DFT-PBEsol gives BaCuZnGe2 (space group I-4m2) a formation energy of -0.39 eV per atom.
DFT-r2SCAN predicts that Ta2Ag9Ni (space group I4/mmm) (I4/mmm order with 67% unlike pairs) (remark: doubtful) has a magnetic moment of 0.22 μB per atom.
DFT (LDA) predicts that intermetallic ScTaCo₄Ga₂ (space group P6̄m2) has a density of states within about 0.2 eV of the Fermi level of 1.142 states/eV per atom, a spin polarisation near the Fermi level of -11.03 % and a largest spin moment on one atom of 0.155 μB.
SevenNet-l3i5 (machine-learned potential) gives the strontium niobium iridium oxide Sr₂NbIrO₆ (space group Fm3̄m) (remark: without LO-TO splitting) a highest zone-center phonon of 785 cm⁻¹.
HISS gives the hafnium aluminum gallium nitride Hf₆AlGaN (space group P3m1) (at the lattice parameters of Hf₆InGaN) a computed band gap of 0.00 eV.
mBJ gives O6 Ra1 Sb2 (space group P3̄1m) an electron effective mass of 0.55 electron masses.
DFT-PBEsol gives intermetallic Zr₃Pd₅ (space group P4/mmm) (at the lattice parameters of Ti₃Pd₅) a bulk modulus of 293 GPa.
DFT-PBEsol gives intermetallic MgZrPdIn (space group F4̄3m) a computed band gap of 0.00 eV.
SCAN+rVV10 predicts that the magnesium scandium oxide Mg₂Sc₆O (space group Fm3̄m) (under biaxial strain of -3% in the (110) plane) has a density of states within about 0.2 eV of the Fermi level of 0.941 states/eV per atom, an energy relative to the unstrained cell of 19.23 meV/atom and a mean in-plane stress, positive in tension of -4.812 GPa.
DFT-r2SCAN gives the titanium chromium nitride Ti₄CrN₄ (space group I4/m) a density of 5.401 g/cm³, a mean distance to the nearest neighbour of 2.016 Å, a lattice constant a of 6.591 Å, a lattice constant c of 4.239 Å and a mean distance from the Cr site to its 4 nearest neighbours of 2.067 Å.
In the lab, C20H8N2S4 (P21) at ambient pressure shows a volume of 12.16 Å³/atom (298 K, diffraction). r2SCAN+D3(BJ) predicts that C₂₀H₈N₂S₄ (space group P2₁) (under an applied pressure of 4.5 GPa) has a volume of 9.9 Å³ per atom.
DFT-r2SCAN gives intermetallic Ti₆IrPt (space group Pm3̄) a volume of 15.8 Å³ per atom.
DFT-r2SCAN gives ordered Cd₀.₅Hg₀.₅S₀.₅Se₀.₅ (space group Ima2) (under biaxial strain of +1% in the (001) plane) a volume of 27.6 Å³ per atom.
SCAN gives defect zincblende Si₃P₄ a formation energy of -0.14 eV per atom.
DFT-HSE06 gives ordered GaP₀.₅As₀.₂₅Sb₀.₂₅ (space group P3m1) a computed band gap of 0.32 eV.
DFT-r2SCAN gives epsilon-titanium monoxide a bulk modulus of 233 GPa.
SevenNet-l3i5 (machine-learned potential) gives Pb1 S4 Te2 Zn5 (space group R3) a bulk modulus of 49 GPa.
rSCAN gives intermetallic LiNbRhGa (space group F4̄3m) a volume of 14.2 Å³ per atom.
HSEsol+SOC gives the rubidium rhodium sulfide RbRhS₂ (space group R3m) a computed smallest direct gap of 2.363 eV and a hole mass (harmonic mean over directions) of 1.208 m_e.
PBEsol+D3(BJ) predicts that In2Si4O11 (space group P-1) (remark: doubtful: it includes the strain energy of another functional's geometry) has a formation energy of -2.25 eV per atom.
PET-MAD-S 1.6 (machine-learned potential) gives the zirconium cobalt silicide Zr₃Co₄Si₄ (space group Immm) (under biaxial strain of -2.4% in the (001) plane) a volume of 13.4 Å³ per atom.
rVV10 predicts that C7H7NO3Te (space group P-1) has a bulk modulus of 16 GPa.
DFT-r2SCAN gives the barium cadmium bismuth fluoride BaCdBiF (space group P4/nmm) an electron effective mass of 0.18 electron masses.
r2SCAN+D4 gives C₅H₁₂N₂S (space group P2₁/c) (under an applied pressure of 1 GPa) a hole mass (harmonic mean over directions) of 3.114 m_e.